K2NiF4-type Sr2RuO4; vdW-DF3-opt2 (remark: in its own antiferromagnetic order); net moment 0.00 μB/atom
A15 Nb3Sn; PBE+D3; net moment 0.00 μB/atom
TmFeO3 (Pnma); PBE+D3 (remark: in its own antiferromagnetic order; 4f moments left out); net moment 0.00 μB/atom
Li3NiCoMnO6 (C2); BLYP (remark: in its own antiferromagnetic order); net moment 0.00 μB/atom
double perovskite Ba2CoWO6; GGA-PBEsol (remark: in its own antiferromagnetic order); net moment 0.00 μB/atom; vs lab value: saturation moment per atom 0.21 μB (in a saturating field, 1.6 K, pulsed-field magnetization)
Sr2(VO)3(SeO3)5 (Pnma); PBE+D3 (remark: in its own antiferromagnetic order); net moment 0.00 μB/atom
Cu2NiSn (Fm-3m); revPBE; net moment 0.00 μB/atom
EuZn2P2 (P-3m1); GGA-PBE; net moment 1.40 μB/atom; vs lab value: saturation moment per atom 1.36 μB (trigonal CaAl2Si2-type, single crystal, 2 K, SQUID magnetisation isotherm)
CeAl2 (Fd-3m); r2SCAN meta-GGA; net moment 0.36 μB/atom
YbVO4 (I4_1/amd); HSEsol; net moment 0.17 μB/atom
Ba4Ru3O10 (Cmce); HSE06+D3 (remark: in its own antiferromagnetic order); net moment 0.00 μB/atom
hexagonal Sc3In (P63/mmc); PBE0; net moment 0.38 μB/atom; vs lab value: saturation moment per atom 0.045 μB (hexagonal)
γ-Ni31Si12; r2SCAN+rVV10; net moment 0.00 μB/atom
CeB4 (P4/mbm); optB86b-vdW; net moment 0.00 μB/atom
L12 FePd3 (Pm-3m); r2SCANh; net moment 1.16 μB/atom; vs lab value: saturation moment per atom 1 μB (Cu3Au type, approximate value)
CuFeSe2 (P-42m); optB88-vdW (remark: in its own antiferromagnetic order); net moment 0.00 μB/atom